1. NbPtS<sub>4</sub> [P2/m, No. 10]: rev-vdW-DF2 unit-cell edge length a 5.574 Å, b-axis lattice constant 3.513 Å, length of lattice vector c 5.984 Å, density 5.900 g/cm^3, nearest-neighbor distance averaged over all atoms 2.434 Å, β (conventional cell) 90.75 °
2. PtV<sub>2</sub>Se<sub>6</sub> [C2/m, No. 12], spin polarization neglected: r²SCAN+D3(BJ) unit-cell edge length a 12.95 Å, b-axis lattice constant 3.450 Å, length of lattice vector c 8.348 Å, density 7.085 g/cm^3, nearest-neighbor distance averaged over all atoms 2.466 Å
3. Ti<sub>3</sub>WCo<sub>2</sub>Ge<sub>3</sub> [Amm2, No. 38]: DFT (PBEsol) unit-cell edge length a 3.484 Å, b-axis lattice constant 10.95 Å, length of lattice vector c 6.607 Å, density 8.743 g/cm^3, nearest-neighbor distance averaged over all atoms 2.441 Å
4. SiNH<sub>6</sub>F [R3m, No. 160]: HSE06+D3 unit-cell edge length a 4.542 Å, density 1.212 g/cm^3, nearest-neighbor distance averaged over all atoms 1.301 Å, largest H–ligand distance in the first coordination shell 1.468 Å
5. Be<sub>2</sub>Hf [P6/mmm, No. 191], +1.5% uniaxial strain parallel to [11-20]: DFT (r2SCAN) unit-cell edge length a 3.792 Å, length of lattice vector c 3.147 Å, density 8.264 g/cm^3, nearest-neighbor distance averaged over all atoms 2.350 Å, distance from beryllium to the closest atom in its first coordination shell 2.180 Å, largest Be–ligand distance in the first coordination shell 2.206 Å; vs expt.: unstrained Be2Hf (AlB2 type, P6/mmm): a = 3.787, c = 3.159 Å; unstrained Be2Hf (P6/mmm): density 8.322 g/cm³ (X-ray density)
6. Ba<sub>2</sub>CaRuSe<sub>6</sub> [I4/m, No. 87], ε<sub>biax</sub> = +2.4% in the (001) plane: DFT (r2SCAN) unit-cell edge length a 6.930 Å, length of lattice vector c 11.90 Å, density 5.171 g/cm^3, nearest-neighbor distance averaged over all atoms 2.749 Å, distance from calcium to the closest atom in its first coordination shell 2.913 Å, largest Ca–ligand distance in the first coordination shell 2.913 Å
7. 4H-SiC: hybrid DFT (HSE06) unit-cell edge length a 3.071 Å, length of lattice vector c 10.05 Å, density 3.244 g/cm^3, nearest-neighbor distance averaged over all atoms 1.880 Å; vs expt.: a = 3.079, c = 10.073 Å (4H), density 3.2 g/cm³ (4-layer polytype, ceramic, sintered, mixed 4H/6H, powder with 1.69 wt% O)
8. C<sub>5</sub>H<sub>4</sub>N<sub>2</sub>O<sub>3</sub>Te<sub>2</sub> [P-1, No. 2], 2 GPa: HSE06+D3 unit-cell edge length a 6.341 Å, b-axis lattice constant 7.700 Å, length of lattice vector c 8.773 Å, density 3.397 g/cm^3, nearest-neighbor distance averaged over all atoms 1.273 Å, mean Te-site bond distance (CN = 2) 2.100 Å
9. ordered Hf<sub>0.8</sub>Zr<sub>0.2</sub>S<sub>2</sub> [C2/m, No. 12]: r²SCAN+D3(BJ) unit-cell edge length a 13.30 Å, b-axis lattice constant 3.630 Å, length of lattice vector c 13.87 Å, density 5.592 g/cm^3, nearest-neighbor distance averaged over all atoms 2.535 Å, β (conventional cell) 93.24 °
10. Sc2Ga4AlInO12 [C2], +1% uniaxial strain along [100]: DFT (r2SCAN) unit-cell edge length a 9.756 Å, b-axis lattice constant 9.021 Å, length of lattice vector c 5.296 Å, density 5.073 g/cm^3, nearest-neighbor distance averaged over all atoms 1.884 Å, distance from gallium to the closest atom in its first coordination shell 1.824 Å
11. C<sub>6</sub>H<sub>4</sub>ClNO [P2<sub>1</sub>, No. 4], ε<sub>biax</sub> = +2% in the (100) plane: r²SCAN+D3(BJ) unit-cell edge length a 7.118 Å, b-axis lattice constant 3.811 Å, length of lattice vector c 11.63 Å, density 1.524 g/cm^3, nearest-neighbor distance averaged over all atoms 1.201 Å, distance from nitrogen to the closest atom in its first coordination shell 1.220 Å
12. Co<sub>3</sub>Ni<sub>3</sub>Cu [Cm, No. 8]: DFT (r2SCAN) unit-cell edge length a 8.281 Å, b-axis lattice constant 2.459 Å, length of lattice vector c 7.421 Å, density 9.207 g/cm^3, nearest-neighbor distance averaged over all atoms 2.445 Å, β (conventional cell) 96.22 °
13. SnZrSe2Te2 [Cm], -1.2% biaxial strain in the (100) plane: r²SCAN+D3(BJ) unit-cell edge length a 14.90 Å, b-axis lattice constant 3.809 Å, length of lattice vector c 6.924 Å, density 5.926 g/cm^3, nearest-neighbor distance averaged over all atoms 2.738 Å, distance from zirconium to the closest atom in its first coordination shell 2.625 Å
14. HgSnS [Cmcm, No. 63], 2 GPa: r²SCAN+rVV10 unit-cell edge length a 3.761 Å, b-axis lattice constant 13.56 Å, length of lattice vector c 5.816 Å, density 7.869 g/cm^3, nearest-neighbor distance averaged over all atoms 2.695 Å, distance from mercury to the closest atom in its first coordination shell 2.908 Å
15. Mg<sub>3</sub>Nb<sub>6</sub>O<sub>11</sub> [P-3m1, No. 164]: hybrid DFT (HSE06) unit-cell edge length a 6.024 Å, length of lattice vector c 7.440 Å, density 5.727 g/cm^3, nearest-neighbor distance averaged over all atoms 2.036 Å, distance from oxygen to the closest atom in its first coordination shell 1.972 Å, largest O–ligand distance in the first coordination shell 2.211 Å; vs expt.: a = 6.042, c = 7.468 Å (diffraction)
16. FeNbF<sub>6</sub> [Fm-3m, No. 225], 1.5 GPa: DFT (r2SCAN) unit-cell edge length a 7.954 Å, density 3.467 g/cm^3, nearest-neighbor distance averaged over all atoms 1.984 Å, distance from iron to the closest atom in its first coordination shell 1.995 Å, largest Fe–ligand distance in the first coordination shell 1.995 Å, volume strain ε<sub>V</sub> -1.480 %
17. Ce<sub>2</sub>AsCl<sub>2</sub>I [P4mm, No. 99]: DFT (PBEsol) unit-cell edge length a 4.345 Å, length of lattice vector c 7.892 Å, density 6.163 g/cm^3, nearest-neighbor distance averaged over all atoms 2.968 Å, distance from chlorine to the closest atom in its first coordination shell 2.912 Å, largest Cl–ligand distance in the first coordination shell 3.072 Å
18. ZrTi<sub>6</sub>Sn<sub>4</sub> [R-3m, No. 166], ε<sub>biax</sub> = +2% in the (0001) plane: DFT (r2SCAN) unit-cell edge length a 5.819 Å, length of lattice vector c 22.34 Å, density 6.487 g/cm^3, nearest-neighbor distance averaged over all atoms 2.834 Å, distance from titanium to the closest atom in its first coordination shell 2.822 Å, largest Ti–ligand distance in the first coordination shell 3.124 Å
19. VAg<sub>8</sub> [I4/mmm, No. 139], spin polarization neglected: DFT (PBEsol) unit-cell edge length a 8.709 Å, length of lattice vector c 3.877 Å, density 10.32 g/cm^3, nearest-neighbor distance averaged over all atoms 2.798 Å
20. Mn<sub>2</sub>Zr<sub>2</sub>CGe<sub>2</sub> [I4/mmm, No. 139]: DFT (PBEsol) unit-cell edge length a 3.805 Å, length of lattice vector c 13.64 Å, density 7.561 g/cm^3, nearest-neighbor distance averaged over all atoms 2.206 Å
21. Rh<sub>5</sub>Co [P4/mmm, No. 123], -3% uniaxial strain parallel to [001]: DFT (PBEsol) unit-cell edge length a 2.688 Å, length of lattice vector c 10.73 Å, density 12.29 g/cm^3, nearest-neighbor distance averaged over all atoms 2.587 Å, distance from cobalt to the closest atom in its first coordination shell 2.527 Å, largest Co–ligand distance in the first coordination shell 2.688 Å
22. NbPd<sub>2</sub> [Immm, No. 71], 3 GPa: DFT (r2SCAN) unit-cell edge length a 2.815 Å, b-axis lattice constant 3.912 Å, length of lattice vector c 8.371 Å, density 11.02 g/cm^3, nearest-neighbor distance averaged over all atoms 2.784 Å, distance from niobium to the closest atom in its first coordination shell 2.784 Å
23. SiBi<sub>4</sub>Te<sub>7</sub> [P-3m1, No. 164], 8 GPa: r²SCAN+rVV10 unit-cell edge length a 4.157 Å, length of lattice vector c 22.91 Å, density 8.510 g/cm^3, nearest-neighbor distance averaged over all atoms 2.959 Å, distance from silicon to the closest atom in its first coordination shell 2.823 Å, largest Si–ligand distance in the first coordination shell 2.823 Å
24. C7H6ClNO4S [P-1], -1% uniaxial strain along [001]: rVV10 (remark: doubtful: the cell may not be fully relaxed) unit-cell edge length a 6.971 Å, b-axis lattice constant 8.117 Å, density 1.819 g/cm^3, ⟨ε<sub>⊥</sub>⟩ 0.278 %; vs expt.: C7H6ClNO4S (P-1): a = 6.975, b = 8.231, c = 8.789 Å (298 K, on the paper's own axes)